crystal; symmetry; case; method; remark; cell volume per atom [Å^3/atom]; experiment
tetragonal Sr2Se3; I41md; under 1 GPa pressure; r2SCAN; -; 28; -
tetragonal ordered Mg0.5Zn0.5Zr2; P4/mmm; -; LDA; -; 20; -
tetragonal Al3BP4; P-4m2; -; r2SCAN; -; 18; -
PtB; P4/nmm; -; AM05; -; 11; PtB (P63/mmc): volume 9.91 Å³/atom (diffraction)
orthorhombic Hf3NbNi2; Fmm2; -; PBEsol; -; 17; -
trigonal GaAl5N3As3; P3m1; -; PET-OMat-S (machine-learned potential); -; 16; -
cubic MgTiRuIr; F-43m; under biaxial strain of +1% in the (111) plane; PBEsol; -; 14; -
trigonal HfNb2C3; P-3m1; -; r2SCAN; -; 14; -
monoclinic Cd4Zn2Se5Te; Cm; -; PET-OMat-S (machine-learned potential); -; 29; -
MoPt4; I4/m; +0.5% biaxial strain in the (001) plane; MEAM (force field); -; 15; -
rhombohedral In4BP2Sb3; R3m; -; PET-OMAD-S (machine-learned potential); -; 27; -
orthorhombic Ba2Zn4Bi3P; C222; -; r2SCAN+SOC; -; 26; -
tetragonal MnZnSe2; P-4m2; -; r2SCAN+rVV10; not the ground state; 23; -
cubic TiV3CN3; Pm-3m; -; SevenNet-l3i5 (machine-learned potential); -; 9; -
monoclinic CoAlSi; P21/m; -; LDA; -; 13; -
tetragonal Ni5GaAs; P4/mmm; -; optB86b-vdW; -; 12; -